DFT results

LDA run on stishovite (SiO₂) [#136], (100) facet, film thickness 6.3 Å finished: ionisation energy = 9.02 eV; vs experiment: SiO2 (amorphous): ionisation energy 9.4 eV
r2SCAN run on (100) orthorhombic Cs₂S₃ surface [#36], film thickness 15.1 Å finished: ionisation energy = 4.28 eV
LDA run on (112̄0) trigonal ordered In₀.₅Al₀.₅P surface [#156], film thickness 14.0 Å finished: ionisation energy = 5.48 eV
PBEsol run on pyrite-type PtP2 [Pa-3], (001) surface, 5.7 Å film finished: ionisation energy = 5.43 eV
PBEsol run on (112̄0) norsethite BaMgC₂O₆ surface [#166], film thickness 7.5 Å finished: ionisation energy = 6.51 eV
r2SCAN run on CaF₂, film, in (111) orientation,, ca. 9 Å thick, outermost fluorine exchanged for chlorine finished: ionisation energy = 8.96 eV
HSE06 run on (100) orthorhombic LiAg₂Br₃ surface [#65], film thickness 8.4 Å finished: ionisation energy = 5.87 eV
r2SCAN run on HfTiO4 [C2/m], (100) surface, 12.1 Å film finished: ionisation energy = 7.55 eV
PBE run on (100) orthorhombic La₄N₂Se₃ surface [#58], film thickness 14.4 Å finished: ionisation energy = 3.24 eV
PBE run on (100) orthorhombic ordered Mg₀.₅Zn₀.₅O surface [#31], film thickness 8.2 Å finished: ionisation energy = 5.77 eV
PBEsol run on chalcopyrite CuInS2 [I-42d], (110) surface, 5.8 Å film finished: ionisation energy = 5.21 eV; vs experiment: CuInS2 (I-42d): ionisation energy 5.05 eV
PBE+D3 run on (112̄0) trigonal ordered Ga₀.₅Al₀.₅N surface [#156], film thickness 7.9 Å finished: ionisation energy = 5.68 eV
PBE+D3(BJ) run on Ge₃H, two-dimensional crystal, F-terminated in place of the outermost H finished: ionisation energy = 7.25 eV
PW91 run on (110) monoclinic ordered Zr₀.₅Ti₀.₅O₂ surface [#12], film thickness 7.3 Å finished: ionisation energy = 7.20 eV
PBEsol run on (110) gamma-CuBr surface [#216], film thickness 7.9 Å finished: ionisation energy = 5.33 eV
PBEsol run on YVO4 [I41/amd], (110) surface, 10.0 Å film finished: ionisation energy = 7.56 eV
r2SCAN run on (112̄0) trigonal Ga₂AlSb₃ surface [#156], film thickness 4.3 Å finished: ionisation energy = 5.10 eV
rVV10 run on (110) AlSb surface, film thickness 11.0 Å finished: ionisation energy = 4.91 eV; vs experiment: ionisation energy 5.22 eV ((110) face)
PBE0@PBE run on Mo2S3Se [C2/m], sheet, 1 layer (remark: doubtful) finished: ionisation energy = 6.05 eV
HSEsol run on Si3H [P-3m1], sheet, 2 layers finished: ionisation energy = 5.03 eV
optB86b-vdW run on GeSi2 [C2/m], (001) surface, 10.1 Å film, hydrogen-capped finished: ionisation energy = 5.04 eV
PBE+D3(BJ) run on trigonal HfSSe [#156], two-dimensional crystal, layer number N = 1 finished: ionisation energy = 5.70 eV
r2SCAN run on (100) orthorhombic Cd₄ZnS₃Se₂ surface [#44], film thickness 6.2 Å finished: ionisation energy = 6.05 eV
LDA run on HfO₂, film, in (100) orientation,, ca. 9 Å thick, outermost hafnium exchanged for zirconium finished: ionisation energy = 5.48 eV
LDA run on hexagonal HfS₂ [#186], two-dimensional crystal, layer number N = 1 finished: ionisation energy = 6.40 eV
r2SCAN run on HgGeBr₆, two-dimensional crystal finished: ionisation energy = 7.11 eV
vdW-DF2 run on orthorhombic Ti₄N₄Cl₃Br [#42], two-dimensional crystal, 2 ML (remark: doubtful) finished: ionisation energy = 6.85 eV
PBEsol+D3 run on (010) orthorhombic Cd₂SiO₄ surface [#55], film thickness 14.6 Å finished: ionisation energy = 5.15 eV
PBE+D3 run on ZnTe, film, in (101̄0) orientation,, ca. 11 Å thick, outermost tellurium exchanged for selenium finished: ionisation energy = 5.48 eV
PBE run on (112̄0) trigonal HgZnSSe surface [#156], film thickness 4.0 Å finished: ionisation energy = 5.84 eV
HSE06@PBE run on InTe [R3m], sheet, 3 layers (remark: doubtful) finished: ionisation energy = 5.09 eV
PBEsol+D3(BJ) run on hexagonal InS [#194], two-dimensional crystal, layer number N = 1 finished: ionisation energy = 6.30 eV